DFT results

1. ordered In₀.₅Ga₀.₅As₀.₅Sb₀.₅ in #160, -1% biaxial strain in the (0001) plane: DFT-LDA atomic volume 27 Å3/atom
2. Fe₃Co in #65, +3% uniaxial strain along [010]: MEAM (force field) atomic volume 12 Å3/atom
3. TaTe4 in P4/mcc: DFT (PBE) atomic volume 31 Å3/atom; vs lab value: TaTe4 (P4cc): volume 28.89 Å³/atom (diffraction)
4. ordered WS₀.₅SeTe₀.₅ in #156, P3m1 order with 9% unlike pairs: SevenNet-l3i5+D3(BJ) (machine-learned potential) atomic volume 20 Å3/atom
5. Hg₆S₂Se₃Te in #156: PET-MAD-S 1.6 (machine-learned potential) atomic volume 29 Å3/atom
6. ordered GaSe₀.₈₇₅S₀.₁₂₅ in #6: DFT-LDA atomic volume 23 Å3/atom
7. TiSiO₄ in #5: MACE-MPA-0+D3(BJ) (machine-learned potential) atomic volume 18 Å3/atom
8. ordered W₀.₅Mo₀.₅STe in #187, +0.8% biaxial strain in the (0001) plane: rVV10 atomic volume 22 Å3/atom
9. ordered GaP₀.₅As₀.₅ in #160: DFT-LDA atomic volume 21 Å3/atom
10. CuPt-ordered InP₀.₅As₀.₅, +1.5% biaxial strain in the (0001) plane: DFT (PBE) atomic volume 28 Å3/atom
11. VNiI₂F in #12: MACE-MPA-0 (machine-learned potential) (remark: doubtful: it relaxed to a cell whose proportions differ from the given one's by over 8%) atomic volume 26 Å3/atom
12. GdFe₄C in #191: PBE+U atomic volume 13 Å3/atom
13. In₄P₃N in #215: DFT (PBE) atomic volume 24 Å3/atom
14. GeSi₂O₆ in #5, +3% biaxial strain in the (001) plane: rigid-ion Morse (force field) atomic volume 15 Å3/atom
15. Co₂BeGa in #225: DFT (PBEsol) atomic volume 10 Å3/atom
16. CsAsF6 in R-3: SevenNet-l3i5 (machine-learned potential) atomic volume 19 Å3/atom
17. WCrGa8 in C2/m: PET-OMat-S (machine-learned potential) atomic volume 16 Å3/atom
18. Ga₂AlBAs₄ in #6, -1.5% uniaxial strain along [100]: MACE-MPA-0 (machine-learned potential) atomic volume 21 Å3/atom
19. Ga₃B₂As₄Sb in #160, +2% biaxial strain in the (0001) plane: DFT (PBE) atomic volume 22 Å3/atom
20. ZrWAlC in P-3m1, P3m1 order with 0% unlike pairs: SevenNet-l3i5 (machine-learned potential) atomic volume 16 Å3/atom
21. B₆NP₂As₃ in #156: GFN1-xTB (tight binding) atomic volume 12 Å3/atom
22. HfZrNbN₃ in #156: DFT (PBE) atomic volume 12 Å3/atom
23. alpha-Ti: r2SCAN meta-GGA atomic volume 17 Å3/atom; vs lab value: volume 17.64 Å³/atom (diffraction)
24. Ba₂TiSnO₆ in #123, at 6 GPa: DFT (PBE) atomic volume 13 Å3/atom